Computed values

Compound; Symmetry; Method; Result; experimental value
Bi2O2(TeO3); Cmc2_1; HSE06; calculated band gap 3.52 eV; Bi2O2(TeO3) (Aem2): band gap = 3.21 eV
NaCl-type GdN; -; r2SCAN; "site magnetic moment (max.) 6.93 μ_B; μ_0M_s 2.65 T; spin polarization ratio at the Fermi energy (absolute value) 100 %; lowest energy among non-FM spin configurations, referenced to FM 10.4 meV per magnetic atom"; "saturation moment per atom = 3.5 μB; GdN (Fm-3m): ordered moment = 7 μB (film, 79.4 nm, for Gd, SQUID saturation magnetisation)"